Simulation summary

Q: What does DFT (r2SCAN) give for a freestanding sheet of moly disulfide (-1.5% uniaxial strain along a shortest lattice vector) (remark: doubtful)?
A: The hole effective mass (harmonic mean over directions) is 3.014 m_0.

Task: estimate the PET-OMat-S (machine-learned potential) result for rhombohedral MnCoC2O6 (space group R-3, rhombohedral).
Answer: Hill shear modulus 50.22 GPa, polycrystalline Young's modulus (Hill) 129.7 GPa, elastic stiffness constant C11 214.1 GPa, elastic stiffness constant C12 79.76 GPa, elastic stiffness constant C13 65.29 GPa and elastic stiffness constant C33 123.7 GPa

Task: estimate the PET-OMat-S (machine-learned potential) result for monoclinic Pt4GeSi (space group C2/m, monoclinic) (at 1.5 GPa).
Answer: mean atomic volume 16.3 Å3/atom

Q: What does DFT (r2SCAN) give for monoclinic HfZr2CN2 (space group C2/m, monoclinic) (remark: doubtful: it includes the strain energy of another functional's geometry)?
A: The ΔE_f is -1.74 eV atom⁻¹.

Task: estimate the DFT (PBEsol) result for tetragonal Zr2Ag intermetallic (space group I4/mmm, tetragonal) (at 1.5 GPa).
Answer: mean atomic volume 20.3 Å3/atom
In the lab, Zr2Ag (I4/mmm) at ambient pressure shows a volume of 21.08 Å³/atom (diffraction).

Task: estimate the DFT (PBE) result for monoclinic dicopper tin trisulfide (space group Cc, monoclinic) (-1% biaxial strain in the (001) plane).
Answer: longest Sn bond length in the first coordination shell 2.545 Å and ε_⊥ (normal to the (001) plane) 0.743 %

Q: What does DFT-LDA give for GeSn2ZnO4 (space group P4/nmm)?
A: The effective mass of electrons is 0.43 m_0.

Q: What does MEAM (force field) give for orthorhombic MnFe2CoNi8 intermetallic (space group Pmm2, orthorhombic) (-0.8% biaxial strain in the (010) plane)?
A: The mean atomic volume is 11.2 Å3/atom.

Task: estimate the DFT (PBEsol) result for a sheet of WMoSe2Te2.
Answer: calculated band gap 0.00 eV

Q: What does DFT (PBEsol) give for wurtzite gallium monophosphide (-0.8% uniaxial strain along [0001])?
A: The unit-cell parameter a is 3.836 Å, the cell length c is 6.265 Å, the calculated density is 4.189 g/cm³, the average nearest-neighbor distance ⟨d_NN⟩ is 2.349 Å, the min. P–1NN distance is 2.349 Å and the longest P bond length in the first coordination shell is 2.350 Å.
In experiments on GaP (P63mc), a = 3.842, c = 6.335 Å (nanostructure, synchrotron X-ray diffraction). In experiments on unstrained GaP (zincblende, F-43m), the density is 4.13 g/cm³ (300 K).

Task: estimate the DFT (r2SCAN) result for ReMoSSe3 (space group P3m1).
Answer: net magnetic moment μ 0.16 Bohr magnetons per atom

Q: What does PW91 give for rhombohedral magnesium tin nitride (space group R3m, rhombohedral)?
A: The compression modulus is 107 GPa.

Task: estimate the rSCAN result for cubic ZrTi intermetallic (space group Pm-3m, cubic) (at 15 GPa).
Answer: DOS near E_F (about ±0.2 eV) 1.621 states/eV per atom and mean carrier speed at the Fermi energy 3.810 10⁵ m/s

Q: What does PBE+D3(BJ) give for trigonal hafnium zirconium niobium sulfide HfZrNbS6 (space group P3m1, trigonal) (-2.4% biaxial strain in the (0001) plane)?
A: The mean atomic volume is 19.6 Å3/atom.

Q: What does WC give for orthorhombic silver copper mercury iodide AgCuHgI4 (space group P222, orthorhombic)?
A: The calculated band gap is 0.59 eV.

Q: What does GW (G0W0 from LDA) give for wurtzite lithium chloride (-2.4% biaxial strain in the (0001) plane)?
A: The calculated band gap is 8.98 eV.
Experimentally, unstrained LiCl (rock-salt, Fm-3m) has a band gap of 9.5 eV (approximate).

Task: estimate the PET-MAD-S 1.6 (machine-learned potential) result for trigonal hafnium molybdenum nitride HfMo3N4 (space group P-3m1, trigonal).
Answer: ΔE_f -0.74 eV atom⁻¹

Q: What does PBE+U give for trigonal cobalt nickel zinc oxide Co2NiZn7O10 (space group P3m1, trigonal)?
A: The net magnetic moment μ is 0.10 Bohr magnetons per atom.

Task: estimate the PBE+D3(BJ) result for orthorhombic antimony selenide iodide (space group Pnma, orthorhombic) (+1.2% biaxial strain in the (100) plane).
Answer: unit-cell parameter a 8.548 Å, b lattice parameter 4.156 Å, cell length c 10.53 Å, calculated density 5.818 g/cm³, average nearest-neighbor distance ⟨d_NN⟩ 2.821 Å and min. Sb–1NN distance 2.651 Å
Measurements on SbSeI (Pnma) find a = 8.708, b = 4.131, c = 10.422 Å (on the paper's own axes). Measurements on unstrained SbSeI (Pnma) find a density of 5.8 g/cm³ (single crystal).

Q: What does DFT (PBE) give for orthorhombic PtCoGeSi (space group Pmc2_1, orthorhombic) (-3% uniaxial strain along [100])?
A: The DOS near E_F (about ±0.2 eV) is 0.299 states/eV per atom, the strain-induced change in total energy is 4.324 meV atom⁻¹ and the uniaxial stress (+ tensile, − compressive) is -2.789 GPa.

Q: What does MACE-MPA-0 (machine-learned potential) give for monoclinic Ta2NbPN2 (space group Pm, monoclinic)?
A: The compression modulus is 161 GPa.

Task: estimate the DFT (PBE) result for orthorhombic hafnium tantalum silicide HfTaSi4 (space group F222, orthorhombic).
Answer: mean atomic volume 15.4 Å3/atom

Task: estimate the MACE-MPA-0 (machine-learned potential) result for B2 TiRh (space group Pm-3m, cubic).
Answer: mean atomic volume 15.0 Å3/atom
When TiRh (P4/mmm) is measured, the volume is 14.95 Å³/atom (diffraction).

Q: What does CHGNet 0.3.0 (machine-learned potential) give for C15 ThRu2 (-1% biaxial strain in the (001) plane)?
A: The lowest optical-branch frequency at the BZ center (negative for an imaginary mode) is -82.07 cm-1.

Task: estimate the DFT (r2SCAN) result for RuPdSi2 (space group P21).
Answer: mean atomic volume 13.3 Å3/atom

Q: What does DFT (PBE) give for rhombohedral scandium bismuth aluminum oxide ScBiAl2O6 (space group R3, rhombohedral) (+0.8% uniaxial strain along [1-100])?
A: The mean strain normal to the load axis is -0.226 %.

Task: estimate the DFT (r2SCAN) result for rhombohedral HfZr3CN3 (space group R3m, rhombohedral).
Answer: calculated band gap 0.00 eV

Q: What does rSCAN give for WSbS3 (space group P3m1) (remark: doubtful: it includes the strain energy of another functional's geometry)?
A: The ΔE_f is -0.07 eV atom⁻¹.

Task: estimate the MACE-MPA-0+D3(BJ) (machine-learned potential) result for triclinic NaBH8O7 (space group P-1, triclinic) (+1% biaxial strain in the (001) plane).
Answer: strain-induced change in total energy 0.232 meV atom⁻¹ and ⟨σ_∥⟩ (tension positive) 0.439 GPa

Task: estimate the DFT (PBE) result for monoclinic CaHBO3 (space group P2_1/c, monoclinic) (-2% biaxial strain in the (001) plane).
Answer: effective mass of electrons 0.53 m_0

Q: What does DFT-LDA give for gallium monoarsenide (on the lattice of GaP)?
A: The calculated minimum direct energy gap is 1.367 eV.
In the lab, unstrained GaAs (F-43m) shows a band gap of 1.5 eV (0 K).

Q: What does DFT (PBE) give for tetragonal SmSbTe (space group P4/nmm, tetragonal)?
A: The ΔE_f is -1.05 eV atom⁻¹.